Computed values

PBE predicts that CsCl-type nickel monosilicide has an average DOS within approximately ±0.2 eV of the Fermi level of 0.319 states/eV per atom, a Fermi velocity averaged over the Fermi surface of 6.780 10⁵ m/s and a ΔE (vs. Pnma phase) of 218.4 meV/atom.
PBEsol predicts that ZnMg<sub>5</sub>O<sub>6</sub> [P4/mmm, No. 123] has an elastic stiffness coefficient c<sub>33</sub> of 292.7 GPa and an elastic stiffness coefficient c<sub>44</sub> of 132.4 GPa.
PBE gives Ag2As2S3Te3 [Cm] (+1% biaxial strain in the (001) plane, other dimensions held) an average DOS within approximately ±0.2 eV of the Fermi level of 0.344 states/eV per atom, an E<sub>strained</sub> − E<sub>unstrained</sub> of 0.346 meV/atom and a half-trace of the in-plane stress tensor (compression negative) of 0.314 GPa.
LDA predicts that mercurous bromide [I4/mmm, No. 139] (uniaxially strained by -0.8% along [100]) has a theoretical energy band gap of 1.74 eV.
PBE predicts that A15 Mo3Ge [Pm-3n] has an average DOS within approximately ±0.2 eV of the Fermi level of 0.537 states/eV per atom.
PBE gives Sn<sub>4</sub>Mn<sub>6</sub>C [P6<sub>3</sub>/mmc, No. 194] a magnetization M of 1.08 Bohr magnetons per atom.
PBEsol gives TiCrCN [R3m, No. 160] ((0001) biaxial strain, ε = -2%) an average DOS within approximately ±0.2 eV of the Fermi level of 0.714 states/eV per atom, a Fermi velocity averaged over the Fermi surface of 2.129 10⁵ m/s, a spin polarization around the Fermi energy of 42.46 %, an E<sub>strained</sub> − E<sub>unstrained</sub> of 9.031 meV/atom and a half-trace of the in-plane stress tensor (compression negative) of -8.906 GPa.
PBE predicts that germanium carbide [Pm, No. 6] has an average DOS within approximately ±0.4 eV of the Fermi level of 0.239 states/eV per atom.
r²SCAN gives TiV3O8 [P2/m] a unit-cell edge length a of 4.560 Å, a cell length b of 2.868 Å, a length of lattice vector c of 9.145 Å, a density of 4.563 g/cc, an average distance from each atom to its closest neighbor of 1.907 Å and a β angle of the conventional unit cell of 90.37 degrees.
MACE-MPA-0 (machine-learned potential) predicts that MoSnO<sub>5</sub> [Amm2, No. 38] (at a pressure of 15 GPa) has a volume of 13.4 Å^3/atom.
PBEsol predicts that Nb<sub>2</sub>Ta<sub>2</sub>CN<sub>3</sub> [I4/mmm, No. 139] has an average DOS within approximately ±0.2 eV of the Fermi level of 0.447 states/eV per atom.
PBEsol+D3(BJ) predicts that Mg4SSeTe2 [P-42m] has a theoretical energy band gap of 1.69 eV.
MACE-MPA-0+D3(BJ) (machine-learned potential) predicts that Cs2SnCl6 [Fm-3m] has a volume of 31.2 Å^3/atom. In the lab, it shows a volume of 30.97 Å³/atom (diffraction).
PET-MAD-S 1.6 (machine-learned potential) gives silicon nitride [P6<sub>3</sub>/m, No. 176] (optimized at 20 GPa from an initial P63/m cell) a volume of 9.7 Å^3/atom. Experiment gives Si3N4 (P63/m) at ambient pressure a volume of 10.40 Å³/atom (295 K, diffraction).
GFN1-xTB (tight binding) predicts that Co3NiSi8 [R-3m] has a volume of 13.9 Å^3/atom.
LAK gives CoCuAl5 [Cm] an average DOS within approximately ±0.2 eV of the Fermi level of 0.308 states/eV per atom.
PET-OMat-S (machine-learned potential) gives GeSiO4 [P321] (-1% biaxial strain in the (0001) plane) a volume of 16.9 Å^3/atom.
GFN1-xTB (tight binding) predicts that boron nitride [Fmm2, No. 42] (under uniaxial strain of +2% in the [010] direction, other dimensions fixed) has a lowest optical phonon frequency at Γ (imaginary shown as negative) of 636.3 1/cm.
PET-MAD-S 1.6 (machine-learned potential) gives ZrO2 [P42/nmc] (-3% biaxial strain in the (100) plane) a volume of 10.9 Å^3/atom. When unstrained ZrO2 (P42/nmc) is measured, the volume is 11.13 Å³/atom (diffraction).
PBEsol gives Al<sub>4</sub>Co [I4/m, No. 87] (uniaxially strained by -0.8% along [001]) a unit-cell edge length a of 6.084 Å, a length of lattice vector c of 3.741 Å, a density of 4.002 g/cc, an average distance from each atom to its closest neighbor of 2.639 Å, a minimum first-shell distance around Al of 2.632 Å and a maximum distance from Al to its first-shell neighbors of 2.807 Å.
SevenNet-0 (machine-learned potential) gives RuZrPbSrO<sub>6</sub> [Pmmm, No. 47] a volume of 13.8 Å^3/atom.
PBE gives Al<sub>2</sub>LuLaO<sub>6</sub> [I-42m, No. 121] (at a pressure of 12 GPa) a volume of 10.0 Å^3/atom.
LDA gives Al<sub>2</sub>InAsSb<sub>2</sub> [P3m1, No. 156] a bulk modulus B of 56 GPa.
PBEsol predicts that AlCdPtSc [F-43m, No. 216] has a volume of 17.3 Å^3/atom.